| compound | space group | case | measured | theory | remark | result |
|---|---|---|---|---|---|---|
| zinc-blende InSb | F-43m | - | band gap 0.17 eV (ZnS type, 298 K) | PBE0 | - | computed lowest direct band-gap energy E_dir 0.719 eV |
| Cu2InGaO4 | P-3m1 | +2.4% strain applied along the [1-100] axis | - | PBEsol | - | strain energy Es 2.719 meV per atom; axial stress under uniaxial loading (tensile positive) 3.115 GPa |
| InGaSe2 | - | sheet | - | HSE06@PBE | - | computed lowest direct band-gap energy E_dir 2.625 eV |
| CrB | Cmcm | -1% uniaxial strain along [010] | unstrained CrB (Cmcm): volume 8.55 Å³/atom (diffraction) | r2SCAN+rVV10 | - | atomic volume 8.2 A^3/atom |
| EuCo3Si2 | Imma | - | - | PBE+U | - | atomic volume 14.2 A^3/atom |
| half-Heusler IrMnSb | - | - | - | PBE | - | bulk elastic modulus 126 GPa |
| GeBi2In2Te7 | P-3m1 | - | - | rVV10 | - | Voigt–Reuss–Hill shear modulus 13.83 GPa; polycrystalline Young's modulus (Hill) 36.57 GPa; elastic stiffness c11 62.01 GPa; elastic stiffness c12 26.59 GPa; elastic stiffness c13 23.76 GPa; elastic stiffness c33 42.49 GPa |
| ZrCo6Si6 | P6/mmm | - | - | MACE-MPA-0 (machine-learned potential) | - | lowest optical-branch frequency at the BZ center (negative for an imaginary mode) -46.03 cm-1 |
| wurtzite indium mononitride | P63mc | - | Vickers hardness 11.2 GPa, Debye temperature 660 K (wurtzite, calorimetric, calorimetry); InN (P63mc): C44 55 GPa (film, grazing-incidence inelastic x-ray scattering) | PET-OMAD-S (machine-learned potential) | - | elastic stiffness c44 42.77 GPa; νH 0.333; estimated Vickers hardness (empirical correlation) 7.323 GPa; polycrystalline longitudinal sound velocity 5.305 km s⁻¹; transverse sound velocity vt of the polycrystalline aggregate 2.654 km s⁻¹; θD^el 355.2 K |
| Hf2TiNiSi8 | Pm | - | - | PBEsol | - | near-Fermi-level density of states (DOS, window half-width ≈ 0.4 eV) 0.282 states/eV per atom |
| ScRuP | P-62m | - | - | PBEsol | - | atomic volume 14.6 A^3/atom |
| ordered Sn0.125Si0.375Ge0.5 | P-4m2 | -0.8% strain applied along the [001] axis | - | PBE | - | avg. transverse strain εT 0.222 % |
| ditantalum pentoxide | Cmmm | +2.25% (001) biaxial strain, out-of-plane dimension fixed | - | PBE | without LO-TO splitting | ω_max(Γ) 742 cm-1 |
| TaW2Mo3 | Pm | - | - | PBE | doubtful: it includes the strain energy of another functional's geometry | formation energy from the elements -0.05 eV per atom |
| KLiTe | P4/nmm | -1.5% isotropic strain within the (001) plane | - | HSEsol | - | computed electronic band gap 3.27 eV |
| rock-salt lead monosulfide | - | - | longitudinal speed of sound 3450 m/s (300 K, ultrasonic pulse-echo), transverse speed of sound 1900 m/s (300 K, ultrasonic pulse-echo), Debye temperature 228 K | r2SCAN+rVV10 | - | polycrystalline longitudinal sound velocity 3.721 km s⁻¹; transverse sound velocity vt of the polycrystalline aggregate 2.091 km s⁻¹; θD^el 233.0 K |
| HfSnO4 | Cmmm | uniaxial [010] strain of +2%, laterally clamped | - | PBEsol | - | mh* (harmonic average over directions) 1.698 m_0; strain energy Es 6.204 meV per atom; axial stress under uniaxial loading (tensile positive) 8.312 GPa |
| ZrSiC2 | P63mc | - | - | PBEsol | - | atomic volume 13.2 A^3/atom |
| WReS4 | P-6m2 | - | - | rev-vdW-DF2 | - | magnetic moment per atom 0.06 μB/atom |
| Cs5RbCl6 | P2/m | - | - | AM05 | doubtful | mh* (harmonic average over directions) 1.529 m_0 |
| ordered Ti0.5Hf0.5 | Pmm2 | - | - | PBEsol | - | computed electronic band gap 0.00 eV |
| Ti2RuCu | P21/m | - | - | LDA | - | mean Ru-site bond distance (CN = 4) 2.455 Å |
| ZrMo3N4 | P-3m1 | +3.38% shear strain between [1-100] and [0001] | - | r2SCAN+D3(BJ)-ATM | - | computed electronic band gap 0.00 eV |
| Fe2OSe | Cmmm | +2% isotropic strain within the (001) plane | - | PBEsol | - | magnetic moment per atom 0.00 μB/atom |